DFT results

HSE06 run on Cs3Ta2As4O12Cl (space group P21/m) finished: calculated direct band gap = 4.58 eV, calculated Eg (with SOC) = 4.40 eV
HSE06 run on CsGa4O(OH)3F8 (space group Cm) finished: calculated direct band gap = 4.90 eV, calculated Eg (with SOC) = 4.82 eV
HSE06 run on KZn2RhSe4 (space group P-3m1, No. 164) finished: calculated direct band gap = 2.34 eV, calculated Eg (with SOC) = 1.91 eV, density = 5.33 g/cm^3, ΔE vs. competing phases = 13 meV atom⁻¹
r²SCAN+rVV10 run on hexagonal antiperovskite Ba3SbN finished: calculated direct band gap = 1.05 eV
HSE06 run on NaCaSiTe3 (space group C2/m, No. 12) finished: calculated direct band gap = 2.69 eV, calculated Eg (with SOC) = 2.42 eV
HSE06 run on BiScS3 (space group Pnma, No. 62) finished: calculated direct band gap = 2.63 eV, calculated Eg (with SOC) = 1.96 eV
HSE06 run on ordered Ga1.5Al0.5O3 (space group P2/c, No. 13) finished: calculated direct band gap = 4.63 eV, calculated Eg (with SOC) = 4.61 eV, density = 5.42 g/cm^3, ΔE vs. competing phases = 2 meV atom⁻¹; vs expt.: Ga1.5Al0.5O3 (alloy, monoclinic beta, C2/m): band gap = 5.15 eV (film, XPS energy loss onset)
HSE06 run on SiC (silicon carbide) (space group Pnma, No. 62) finished: calculated direct band gap = 3.36 eV; vs expt.: SiC (cubic, F-43m): smallest direct gap = 6.0 eV (300 K)
r²SCAN+rVV10 run on Mg7Si2As2 (space group Fd-3m, No. 227) finished: calculated direct band gap = 0.72 eV
HSE06 run on YRhMoO6 (space group P21/c) finished: calculated direct band gap = 2.10 eV
HSE06 run on CsBaH3 (space group Pnma) finished: calculated direct band gap = 3.22 eV
GGA-PBEsol run on Sr3InGa3O6(AsO4)2 (space group P321, No. 150) finished: calculated direct band gap = 2.53 eV
r²SCAN run on SrCa2SiO5 (space group P2_1/c, No. 14) finished: calculated direct band gap = 4.72 eV
r²SCAN+U run on BeNiAl4O8 (space group R-3m, No. 166) finished: calculated direct band gap = 4.32 eV
HSEsol run on Ga2ZrSe4 (space group P3m1, No. 156) finished: calculated direct band gap = 1.61 eV, calculated Eg (with SOC) = 0.74 eV, density = 5.08 g/cm^3, ΔE vs. competing phases = 3 meV atom⁻¹
HSE06 run on Er6IrI10 (space group P-1, No. 2) (remark: 4f levels left out) finished: calculated direct band gap = 0.54 eV
HSE06 run on orthorhombic barium indate finished: calculated direct band gap = 2.19 eV; vs expt.: optical gap = 2.94 eV (at an unstated temperature, by diffuse reflectance spectroscopy, on a polycrystal)
HSE06 run on Al4B6O15 (space group R3) finished: calculated direct band gap = 7.62 eV
HSE06 run on Mg2RuCl6 (space group C2/m, No. 12) finished: calculated direct band gap = 3.64 eV
HSE06 run on orthorhombic silver indium sulfide finished: calculated direct band gap = 1.66 eV, calculated Eg (with SOC) = 1.65 eV, density = 4.79 g/cm^3, ΔE vs. competing phases = -63 meV atom⁻¹; vs expt.: band gap = 1.98 eV (300 K, polarized electroreflectance), band gap = 2.01 eV (10 K, photoluminescence); AgInS2 (chalcopyrite, I-42d): density = 5 g/cm³ (X-ray)
HSE06 run on BiAl(BO3)2 (space group R-3) finished: calculated direct band gap = 5.79 eV
HSE06 run on BaThAlP3 (space group Pnma, No. 62) finished: calculated direct band gap = 0.81 eV
HSE06 run on CsGaTeS (space group C2/c, No. 15) finished: calculated direct band gap = 3.12 eV, calculated Eg (with SOC) = 2.88 eV
HSE06 run on LuYO2(O2) (space group Cm) finished: calculated direct band gap = 5.93 eV, calculated Eg (with SOC) = 5.82 eV
HSE06 run on Rb2BaSi2Te2O12 (space group R-3, No. 148) finished: calculated direct band gap = 5.31 eV
HSE06 run on PbBe3O4 (space group P-62c, No. 190) finished: calculated direct band gap = 4.48 eV, calculated Eg (with SOC) = 3.85 eV
HSE06 run on MgIn2(P2S6)2 (space group P2, No. 3) finished: calculated direct band gap = 2.36 eV, calculated Eg (with SOC) = 2.21 eV
HSE06 run on Ba2BiScO6 (space group Fm-3m, No. 225) finished: calculated direct band gap = 3.49 eV
GGA-PBEsol run on LiCuO (space group I4/mmm, No. 139) finished: calculated direct band gap = 1.74 eV
HSE06 run on Zn3Ge7P6 (space group I-43m) finished: calculated direct band gap = 1.32 eV, density = 4.43 g/cm^3, ΔE vs. competing phases = 7 meV atom⁻¹
r²SCAN run on CaPaBi2 (space group R-3m, No. 166) finished: calculated direct band gap = 0.28 eV
HSE06 run on pyrochlore dysprosium pyrogermanate (remark: 4f levels left out) finished: calculated direct band gap = 5.24 eV, calculated Eg (with SOC) = 5.11 eV